crystal	space group	case	measured	functional	remark	result
ordered Sr3As1.5P0.5	Cm	-	-	hybrid DFT (HSE06)	-	calculated Eg (direct) 1.505 eV
Pb5SrTe6	C2/m	(001) in-plane biaxial strain of -3%	-	DFT-PBEsol	-	conduction-band effective mass 0.13 mₑ
Cd3BeSeTe3	Amm2	-	-	MACE-MPA-0+D3(BJ) (machine-learned potential)	-	lowest ω_opt(Γ) (< 0 if imaginary) 22.08 cm-1
ordered Al0.75Ga0.25O	C2	-	-	hybrid DFT (HSE06)	-	volume 12.8 Å³/atom
Zr4NbN4	I4/m	-	-	DFT-PBEsol	-	bulk modulus 240 GPa
PdCoMnV	Pmmm	-	-	DFT (LDA)	doubtful	lowest ω_opt(Γ) (< 0 if imaginary) 135.9 cm-1
wurtzite AlP	P63mc	-2.25% biaxial strain in the (0001) plane	unstrained AlP (F-43m): static permittivity = 9.8 (compilation)	DFT-PBEsol	-	ε(0) 10.5
Be2PN3	Cmc2_1	-	-	HSE06+BSE	-	real part of the complex refractive index at 589 nm with excitonic effects 2.095
CoIrOs4Si2	P-4m2	using the Mo4IrCoSi2 cell parameters	-	DFT-PBEsol	-	total magnetic moment per atom 0.25 μ_B/atom
zircon-type VLuO4	I4_1/amd	+3% (001) biaxial strain, out-of-plane dimension fixed	-	hybrid DFT (HSE06)	-	conduction-band effective mass 1.14 mₑ
Al4Cu2NiRh	Immm	-	-	hybrid DFT (HSE06)	doubtful: it includes the strain energy of another functional's geometry	energy relative to the ordered Amm2 structure 5.138 meV atom⁻¹
CuNa6S4	P6_3mc	-	-	DFT-PBEsol	-	total magnetic moment per atom 0.08 μ_B/atom